Ba2NdPaO6 (Fm-3m): theory against experiment

### Lattice constant a
| source | value | notes |
|---|---|---|
| expt. | 8.84 Å | X-ray powder camera |
| DFT (PBEsol) | 8.867 Å | calculated |